* HfO<sub>2</sub> (I4<sub>1</sub>/amd, No. 141): r²SCAN volume 29.8 Å³ per atom; vs experiment: HfO2 (P21/c): volume = 11.53 Å³/atom (diffraction)
* In<sub>2</sub>AuAg<sub>5</sub> (C222, No. 21): PET-OMat-S (machine-learned potential) volume 19.0 Å³ per atom
* ordered Ge<sub>0.5</sub>Si<sub>0.5</sub>O<sub>2</sub> (I-4, No. 82), -1% axial strain in the [100] direction: rigid-ion Morse (force field) volume 18.8 Å³ per atom
* Rb<sub>4</sub>Si<sub>2</sub>GeCS<sub>2</sub> (Cm, No. 8), +0.8% axial strain in the [100] direction: PET-OMAD-S (machine-learned potential) volume 27.4 Å³ per atom